Task: estimate the r²SCAN result for TaOs2 (Cmcm, no. 63).
Answer: formation energy 0.0 eV per atom

Measurements on In2O3 (Ia-3) find a formation enthalpy of -926 kJ/mol (bixbyite).
Task: estimate the HSE06 result for bixbyite diindium trioxide.
Answer: formation energy -1.6 eV per atom

Q: What does r²SCAN give for CuCdAlTe3 (Cm, no. 8)?
A: The calculated density is 5.44 g/cc, the energy relative to competing phases is 17 meV atom⁻¹ and the energy of cohesion is 3.02 eV per atom.

In the lab, In4Se3 (Pnnm) shows a band gap of 0.65 eV.
Q: What does HSE06 with spin-orbit coupling give for In4Se3 (Pnnm)?
A: The HSE06+SOC band gap is 0.59 eV, the valence-band-edge spin splitting calculated with HSE06 is 0.000 meV, the linear spin-splitting coefficient at the valence band maximum (HSE06) is 0.00 eV Å, the relative weight of the Rashba component in the HSE06 valence-band-edge spin texture is 0.00 %, the HSE06 spin-splitting energy ΔE at the CBM is 0.000 meV and the linear-in-k spin-splitting parameter of the conduction band edge from HSE06 is 0.00 eV Å.

Q: What does HSE06 give for Ag2CdSnTe4 (I-4, no. 82)?
A: The calculated bandgap is 0.8 eV.

Task: estimate the r2SCAN+rVV10 result for SrHg2Sn2 (C2/m, no. 12).
Answer: modulus of rigidity 23 GPa and modulus of elasticity 59 GPa

Task: estimate the Eliashberg theory (on r2SCAN's linear response, with PBEsol's spin-orbit correction) result for Pd5TlSb (P4/mmm).
Answer: r2SCAN electronic specific heat coefficient γ, including any spin-orbit correction 3.31 mJ/(mol K²), anisotropic Migdal–Eliashberg critical temperature Tc (r²SCAN, SOC-corrected where applicable) 0.0 K, EPC constant λ 0.15, isotropic Eliashberg Tc (r2SCAN, SOC-corrected where applicable) 0.0 K, λep⟨(ħω)²⟩ in r²SCAN, including any correction for spin–orbit coupling 24 meV² and logarithmically averaged phonon energy ħω_log 10.1 meV

Q: What does r2SCAN0, of the electrons alone, at long wavelengths give for Li2GeF6 (P42/mnm)?
A: The optical anisotropy Δn is 0.011 and the index of refraction (n) is 1.406.